According to PBEsol, strontium zirconium nitride (Sr2Zr3N5) (space group #11) has a volume of 14 Å³ per atom.
At the r2SCAN level, the Mn-Co-Ni-Al compound MnCo2NiAl4 (space group #166) shows a volume of 12 Å³ per atom.
At the r2SCAN level, AuC4Cl3Ta2Ti4 (space group #12) shows a volume of 14 Å³ per atom.
According to r2SCAN, Ba2O11Te2V2 (space group #11) has a volume of 16 Å³ per atom. As measured, it has a volume of 16.18 Å³/atom (293 K, diffraction).